Computed values

Ti4O5 (I4/m), Cd substituting for Ti, 6.25% Cd | r2SCAN | density of states within about 0.4 eV of the Fermi level: 0.390 states/eV per atom
monoclinic Ta3MoAs3P(010) (Cm, no. 8), film 6.7 angstroms in thickness | r2SCAN | mean distance to the nearest neighbour: 2.483 Å | distance between the film's outermost nuclei: 5.472 Å | shortest distance between two atoms: 2.363 Å
tetragonal EuNiGe3(100) (I4mm, no. 107), film 8.6 angstroms in thickness | HSE06 | calculated band gap: 0.0 eV [measured: bulk EuNiGe3 (I4mm): band gap = 0 eV (metallic, no gap)]
tetragonal CaNiPN (P4/nmm, no. 129) | r2SCAN | calculated band gap: 0.0 eV
hexagonal PtTe2 (P63mc, no. 186) | HSE06+D3(BJ) | density of states within about 0.2 eV of the Fermi level: 0.232 states/eV per atom
C15 TiCo2 (Fd-3m, no. 227), beryllium replacing cobalt (BeCo), on 1 of 16 sublattice sites | HSE06 | density of states within about 0.4 eV of the Fermi level: 0.839 states/eV per atom
orthorhombic Au8AgIn2(001) (Immm, no. 71), film 17.7 angstroms in thickness | PBEsol | surface energy: 1.0 J/m²
tetragonal CaScPt2Al(100) (I-4m2, no. 119), film 12.5 angstroms in thickness | vdW-DF-cx (remark: doubtful: it includes the strain energy of another functional's geometry) | surface energy: 1.3 J/m²
orthorhombic ScNi2Pt2Zn (Imm2, no. 44) | BEEF-vdW | density of states within about 0.4 eV of the Fermi level: 0.625 states/eV per atom
trigonal Rb2KAt3 (P-3m1, no. 164) | PET-MAD-S 1.6 (machine-learned potential) | elastic constant C44: 6.81 GPa | Poisson's ratio (Hill average): 0.377 | longitudinal speed of sound in a polycrystal: 1.692 km/s | transverse speed of sound in a polycrystal: 0.752 km/s | elastic Debye temperature: 66.55 K
orthorhombic La2Rh2Au (Cmmm, no. 65) | HSE06 (remark: doubtful: it includes the strain energy of another functional's geometry) | energy of formation: -0.9 eV per atom
In8PAs6Sb (Cm), Ti substituting for In (site 8 of 8), 1 in 16 | PBE0 (remark: doubtful: the cell isn't fully relaxed) | calculated widest gap near the Fermi level: 0.983 eV | calculated gap between filled and empty levels: 0.983 eV | net spin moment of the cell: 1 μB | largest spin moment on one atom: 0.889 μB